formula	space group	system	method	calculated widest gap near the Fermi level [eV]	calculated gap between filled and empty levels [eV]	observed
ordered WS$_{1.25}$Se$_{0.25}$Te$_{0.5}$	Cm	-	optB88-vdW	0.465	0.465	-
BiSb3Te6	Cm	neutral Te vacancy (site 2 of 6), 30-atom cell	RPBE+D3	0.286	0.286	undoped BiSb3Te6 (alloy, R-3m): band gap 0.17 eV (FTIR absorption edge)